rVV10 run on Mg6SSe2Te3 (Pm), (100) in-plane biaxial strain of +1.2% finished: computed band gap = 1.81 eV
HSE06 run on YHfNi4Ga2 (P-6m2) finished: computed band gap = 0.00 eV
r2SCAN run on ordered PbSe0.5Te0.5 (R-3m), (0001) in-plane biaxial strain of +1.5% (remark: without LO-TO splitting) finished: top optical phonon = 136 cm⁻¹
PBEsol run on LaCuGa2Al (I-4m2), lattice parameters set to LaAgGa2Al values finished: resistivity from phonons at 300 K (in the basal plane) = 20.68 μΩ cm, resistivity from phonons at 300 K (along c) = 38.90 μΩ cm, electron-phonon coupling constant λ = 0.327, electrons' mean free path at 300 K = 9.671 nm
MACE-MPA-0 (machine-learned potential) run on In4Au4BiSb3 (P-43m) finished: volume = 26.6 Å³ per atom
r2SCAN run on chalcopyrite cadmium tin arsenide (I-42d), (100) in-plane biaxial strain of -1.5% finished: lowest optical phonon at the zone centre (negative if imaginary) = 42.12 cm⁻¹
WC run on ScZrCdZn (P4mm) finished: density of states within about 0.2 eV of the Fermi level = 0.900 states/eV per atom, mean Fermi velocity = 2.070 10⁵ m/s
PBEsol run on wurtzite beryllium telluride (remark: without LO-TO splitting) finished: top optical phonon = 510 cm⁻¹ [experiment: BeTe (F-43m): highest zone-centre phonon = 461 cm⁻¹ (film, Raman scattering)]
HSE06 run on BaCaGa (P4/nmm) finished: computed band gap = 0.00 eV
PBEsol run on CaAuHg3 (I4mm) finished: computed band gap = 0.00 eV
HSE06+BSE run on H3SBr (R3m), uniaxially strained by +3% along [1-100], zero transverse strain finished: binding energy of the lowest direct exciton = 0.836 eV, energy of the lowest bright exciton = 4.873 eV, refractive index at 589 nm with excitons = 2.170
PBEsol run on AgAl (P4/nmm) finished: density of states within about 0.4 eV of the Fermi level = 0.242 states/eV per atom, highest zone-centre vibration of the computed cell = 302.4 cm⁻¹